DFT results

| Formula | Space group | Case | expt. | Functional | Remark | Result |
|---|---|---|---|---|---|---|
| Ti2TaSi6 | C222 | - | - | HSE06 | doubtful: it includes the strain energy of another functional's geometry | energy of formation -0.6 eV per atom |
| Mg2HgZnS4 | R3m | - | - | PBEsol | - | elastic Debye temperature 258.5 K |
| KAlTe2 | C2 | - | - | r²SCAN | without LO-TO splitting | top optical phonon 370 cm⁻¹ |
| thallium bismuth diselenide | R3m | - | - | BEEF-vdW | without LO-TO splitting | top optical phonon 143 cm⁻¹ |
| Ti3TaSe6Te2 | P2/m | - | - | r²SCAN+rVV10 | - | density 6.228 g/cm³; mean distance to the nearest neighbour 2.594 Å; lattice constant a 6.203 Å; lattice constant b 3.575 Å; lattice constant c 12.67 Å; β of the conventional cell 90.02 ° |
| Al2B3P4As | R3m | - | - | r²SCAN | - | energy of formation -0.3 eV per atom |
| ordered Ga0.25Al0.75N | R-3m | -2% biaxial strain in the (0001) plane | Ga0.25Al0.75N (alloy, P63mc): band gap 5.2 eV (film, doped, 295 K, photoluminescence) | MN15 | - | calculated smallest direct gap 7.845 eV |
| PtAg3 | Pm-3m | +2% biaxial strain in the (111) plane | - | HSE06 | - | calculated band gap 0.0 eV |
| In5N2P2As | R3m | +1.6% biaxial strain in the (0001) plane | - | r²SCAN | without LO-TO splitting | top optical phonon 522 cm⁻¹ |
| Rb2AuCuSe2 | C2/m | +2% uniaxial strain along [100] | - | PET-MAD-S 1.6 (machine-learned potential) | - | volume 35 Å³ per atom |
| BeHg2Zn2Se5 | I-4m2 | +2.4% uniaxial strain along [100], other dimensions held | - | PBEsol | - | energy relative to the unstrained cell 3.944 meV/atom; uniaxial stress, positive in tension 2.206 GPa |
| NaTbO2 | I4_1/amd | +0.5% biaxial strain in the (001) plane | - | r²SCAN | - | lowest optical phonon at the zone centre (negative if imaginary) 84.56 cm⁻¹ |
| CuHfN2 | P3m1 | - | - | PBEsol | - | elastic constant C13 117.2 GPa; elastic constant C33 354.9 GPa; elastic constant C44 46.37 GPa; Poisson's ratio (Hill average) 0.338; longitudinal speed of sound in a polycrystal 5.577 km/s; transverse speed of sound in a polycrystal 2.761 km/s |
| BiNO2F6 | Cmmm | - | - | rVV10 | - | lowest optical phonon at the zone centre (negative if imaginary) -36.24 cm⁻¹ |
| TaWN2 | Cmc2_1 | - | - | LDA | - | volume 10 Å³ per atom |
| WRu3Si4 | R3 | - | - | HISS | - | volume 13 Å³ per atom |
| CrB-type ScSi | Cmcm | at 7.5 GPa | ScSi (Cmcm) at ambient pressure: band gap 0 eV (metallic, no gap) | HSEsol | - | calculated band gap 0.0 eV |
| germanium(IV) sulfide | P3_121 | - | - | r²SCAN | without LO-TO splitting | top optical phonon 408 cm⁻¹ |
| Mg3Rh2CuIn3 | P-62m | - | - | r²SCAN | - | resistivity from phonons at 300 K (in the basal plane) 16.34 μΩ cm; resistivity from phonons at 300 K (along c) 25.64 μΩ cm; electron-phonon coupling constant λ 0.318; electrons' mean free path at 300 K 9.791 nm |
| BeZnS2 | Pmn2_1 | - | - | r²SCAN+SOC | doubtful | hole mass (harmonic mean over directions) 0.554 m_e |
| BaSrIn4S4Se4 | C222 | at 4 GPa | - | HSE06 | - | calculated smallest direct gap 3.121 eV |
| Zr2TiSe4S2 | C2/m | - | - | r²SCAN-L | - | calculated band gap 0.3 eV |
| chalcopyrite-type BeSiP2 | - | - | - | r²SCAN | - | density 2.466 g/cm³; mean distance to the nearest neighbour 2.194 Å; lattice constant a 5.115 Å; lattice constant c 10.20 Å; mean distance from the Be site to its 4 nearest neighbours 2.176 Å |
| InSbF6 | C2/m | - | - | r²SCAN+D3(BJ)-ATM | - | calculated smallest direct gap 3.982 eV |